| compound | space group | case | functional | remark | result | lab value |
|---|---|---|---|---|---|---|
| SnSiC2 | P3m1 | B substituting for Si (site 2 of 2), 25% B | PBE | - | c-axis lattice parameter 10.97 Å; mean dopant-site bond length (CN = 4) 2.001 Å; change in average atomic volume -1.974 % | - |
| trigonal Sn₂Ge₇Si₃ | P3m1 | - | SevenNet-l3i5 (machine-learned potential) | - | C44 23.85 GPa; Poisson's ratio (Voigt–Reuss–Hill average) 0.302; hardness (Vickers, empirical estimate) 3.954 GPa | - |
| monoclinic HfW₂TiSi₄ | Pm | substitutional As impurity at the Si site (AsSi) (site 1 of 8), 1 out of 16 | PBEsol | - | substitution energy E_sub 0.51 eV | - |
| rhombohedral Ti₂CN | R-3m | - | PBEsol | doubtful: it includes the strain energy of another functional's geometry | E_form -1.45 eV atom⁻¹ | - |
| TaNbC | P3m1 | neutral B interstitial, 27-atom cell, from the pure elements | LAK | doubtful: it includes the strain energy of another functional's geometry | E_f 0.28 eV | - |
| (11-20) trigonal CaAl₂PbSi surface | P3m1 | slab thickness = 6.5 Å | PBE+D3(BJ) | doubtful: it includes the strain energy of another functional's geometry | surface formation energy 0.84 J/m2 | - |
| tetragonal RbCu₄S₃ | P4/mmm | neutral Cu vacancy (VCu), 32-site supercell | PBE | - | average nearest-neighbor outward relaxation at the defect site -0.009 Å; maximum host-atom displacement 0.156 Å | - |
| YSb | - | thin (001)-oriented layer, thickness of about 9 Å, with substitution of the outermost Y by La | HSE06 | doubtful: the step to a band edge, which was taken from another method's bands, may not hold here | theoretical E_g 0.00 eV | - |
| (0001) trigonal TaNb₂Ru₉ surface | P-3m1 | slab thickness = 20.0 Å | PW91 | - | theoretical E_g 0.00 eV | - |
| Te5Se | P2 | Bi substituting for Te (site 3 of 3), 1 in 20 | PBE | - | theoretical energy gap between occupied and unoccupied states 0.000 eV | - |
| rhombohedral CrBr₃ | - | - | SCAN | - | largest single-site spin moment (m_max) 2.775 μB | ordered moment = 2.74 μB (rhombohedral layered, for Cr, 6 K, neutron powder diffraction) |
| MgNiH3 | Pm-3m | - | PBEsol | - | cell parameter a 3.311 Å; volumetric mass density 3.936 g cm⁻³; average nearest-neighbor distance ⟨d_NN⟩ 1.793 Å; average bond length from Mg to its 12 closest atoms 2.341 Å | - |
| ilmenite-type MnGeO₃ | - | substitutional Au impurity at the Mn site (AuMn), 1 out of 8 | LDA | - | theoretical largest energy gap near the Fermi level 0.811 eV; theoretical energy gap between occupied and unoccupied states 0.000 eV | - |
| trigonal TiSnS₂Te₂ | P3m1 | substitutional Sb impurity at the Sn site (SbSn), 1 out of 4 | optB88-vdW | - | electronic density of states near the Fermi level (within about 0.4 eV) 0.434 states/eV per atom | - |
| (11-20) hexagonal Co₃Si₂ surface | P-6m2 | slab thickness = 7.5 Å | r2SCAN+rVV10 | - | electronic density of states near the Fermi level (within about 0.2 eV) 0.657 states/eV per atom; spin polarisation near the Fermi level -29.74 %; largest single-site spin moment (m_max) 1.237 μB | - |
| (0001) hexagonal LaCl₃ surface | - | slab thickness = 8.6 Å | PBE | - | IP 7.06 eV | - |
| trigonal AgPd₆AuSn₄ | P-3m1 | neutral Sn vacancy (VSn) (next to 3 Ag and 8 Pd), 36-site supercell | PBE | - | average nearest-neighbor outward relaxation at the defect site -0.003 Å; maximum host-atom displacement 0.768 Å | - |
| InBF4 | Pnma | neutral F vacancy (site 2 of 3), 24-atom cell | r2SCAN | - | M_tot per cell 0.999 μB; largest single-site spin moment (m_max) 0.214 μB | - |
| orthorhombic InGa₂P₃ | Imm2 | - | PBE | doubtful: it includes the strain energy of another functional's geometry | E_form -0.34 eV atom⁻¹ | - |
| WMo₃Se₂Te₆ | - | neutral W-on-Te antisite (WTe) (site 5 of 6) in a sheet, 24-site supercell | vdW-DF-C09 | doubtful | work function 4.98 eV | - |
| TiWMo2Al12 | P-1 | - | PET-OMat-S (machine-learned potential) | - | shear modulus (VRH average) 86.10 GPa; E_VRH 212.1 GPa; largest normal-mode wavenumber at the simulation cell's Brillouin-zone center 391.6 cm-1 | - |
| monoclinic NaLi₂Rh₃O₆ | C2/m | - | SevenNet-l3i5 (machine-learned potential) | - | bulk modulus B 131 GPa | - |
| (100) orthorhombic CdHgS₂ surface | Pmn2₁ | slab thickness = 12.7 Å | PBE | - | IP 5.84 eV | - |
| calcite-type InBO₃ | - | substitutional N impurity at the O site (NO), 4.17% N doping | SCAN | - | M_tot per cell 1 μB; largest single-site spin moment (m_max) 0.613 μB | - |